tetragonal yttrium manganese boride (YMnB) in P4/nmm was studied in r2SCAN+rVV10, where its density ρ equals 5.17 g/cm³, its ΔE vs. competing phases equals 53 meV atom⁻¹, its crystal binding energy relative to isolated atoms equals 5.03 eV/atom and its DOS at E<sub>F</sub> equals 0.54 per eV per atom.
An isolated Ti impurity in MnP-type PdGe in Pnma was studied in DFT (r2SCAN), where its Ti solution energy E<sub>sol</sub> equals -0.52 eV, its solution energy of Ti at the solubility limit equals 0.84 eV and its volume change per Ti solute atom equals 1.8 Å3.
β-YAl<sub>3</sub> (20-25) was studied in DFT (r2SCAN), where its E<sub>surf</sub> equals 1.31 J/m^2.
Within DFT (r2SCAN), tetragonal intermetallic Hf<sub>2</sub>Cu<sub>2</sub>In (211) in P4<sub>2</sub>/mnm is found to have a WF of 4.03 eV.
Within DD-r2SCANH with spin-orbit coupling, monoclinic GeAs in C2/m is found to have a theoretical electronic band gap of 0.65 eV. Measurements on it find a band gap of 0.8 eV (monoclinic layered, single crystal, 77 K, scanning tunnelling spectroscopy).
Within r2SCAN+U, monoclinic CoTcAs<sub>2</sub>O<sub>6</sub> in C2/c is found to have a net magnetic moment μ of 0.00 μB/atom.
Within DFT (r2SCAN), tetragonal platinum copper silicide (Pt<sub>4</sub>Cu<sub>3</sub>Si) in I4/mmm is found to have a shear modulus of elasticity of 68 GPa and a Young's modulus of 184 GPa.
Li4Ta3NbO12 in R3 was studied in DFT (r2SCAN), where its density ρ equals 6.75 g/cm³, its ΔE vs. competing phases equals 1 meV atom⁻¹ and its crystal binding energy relative to isolated atoms equals 6.44 eV/atom.
orthorhombic Sc<sub>2</sub>TeS<sub>2</sub> in Fddd was studied in DFT (r2SCAN), where its shear modulus of elasticity equals 33 GPa and its Young's modulus equals 83 GPa.
Within the study of a defect (r2SCAN, against HSE06's band edges), interstitial As (As<sub>i</sub>) in triclinic gallium aluminum oxide (Ga<sub>3</sub>AlO<sub>6</sub>) in P-1 is found to have a defect formation energy E<sub>f</sub> (E<sub>F</sub> at midgap, most favorable chemical potentials) of 4.86 eV and an interstitial E<sub>f</sub> at E<sub>F</sub> = E<sub>g</sub>/2 (elemental chemical potential) of 4.86 eV.
Within DFT (r2SCAN), the (21-30) surface of V5Ge3B in P63/mcm is found to have a WF of 4.64 eV.
tetragonal gold tin selenide (AuSn<sub>5</sub>Se<sub>4</sub>) in I4/m was studied in r2SCAN+rVV10, where its shear modulus of elasticity equals 26 GPa and its Young's modulus equals 69 GPa.
Within DFT (r2SCAN), tetragonal intermetallic Lu<sub>2</sub>IrGa<sub>8</sub> (101) in P4/mmm is found to have a WF of 3.98 eV.
Within r2SCAN+U, triclinic BiCoO(AsO<sub>4</sub>) in P-1 is found to have a bulk modulus of 69 GPa.
Within DFT (r2SCAN), BaLa2Ta2N6 in I4/mmm is found to have a theoretical electronic band gap of 0.00 eV.
trigonal K<sub>2</sub>Fe<sub>2</sub>O(BO<sub>3</sub>)<sub>2</sub> in P321 was studied in r2SCAN+U, where its volume equals 14.7 Å3/atom. When it is measured, the volume is 14.46 Å³/atom (93 K, diffraction).